Simulation summary

Task: estimate the PET-OMat-S (machine-learned potential) result for a (112̄0)-oriented ordered In₀.₅Al₀.₅As₀.₅Sb₀.₅ surface (space group R3m, rhombohedral) (8.7 Å film).
Answer: γ_surf 0.5 J m⁻²

Task: estimate the PBE result for a (100) film of TaWGe2Si2 (about 8 Å thick (on the ordered crystal's own axes)).
Answer: electron work function 4.3 eV

Q: What does PBE give for monoclinic magnesium tungstate?
A: The lattice parameter a is 4.733 Å, the unit-cell edge length b is 5.752 Å, the lattice parameter c is 4.981 Å, the crystallographic density D_x is 6.666 g/cm3, the ⟨d_NN⟩ is 1.894 Å and the conventional unit cell angle β is 90.67 degrees.
Experimentally, MgWO4 (P2/c) has a = 4.689, b = 5.675, c = 4.928 Å (wolframite, powder x-ray diffraction, on the paper's own axes) and a density of 6.89 g/cm³.

Q: What does LDA give for a (110)-oriented CuAu-type MgIn surface (18.3 Å film)?
A: The density of states N(E) averaged over approximately E_F ± 0.2 eV is 0.415 states/eV per atom.

Q: What does rev-vdW-DF2 give for a (001)-oriented ordered TiGe₀.₅Si₁.₅ surface (space group P2/c, monoclinic) (8.6 Å film)?
A: The electron work function is 4.1 eV.

Q: What does PBE give for ordered ScAl₀.₅In₀.₅O₃ (space group R3, rhombohedral) (remark: doubtful: it includes the strain energy of another functional's geometry)?
A: The energy relative to the composition-weighted average of ScInO₃ and ScAlO₃ in their R3c forms is 22.00 meV per atom.

Task: estimate the PBEsol result for CoNiSi₂ (space group Pmc2₁, orthorhombic).
Answer: V/N 12 Å^3/atom

Q: What does PBE give for a neutral Na vacancy defect (VNa) in NaAg₂SbS₄ (space group I4̄2m, tetragonal) (32-atom cell)?
A: The mean outward relaxation of the nearest neighbours around the defect is -0.112 Å and the maximum change in position of a host atom is 0.126 Å.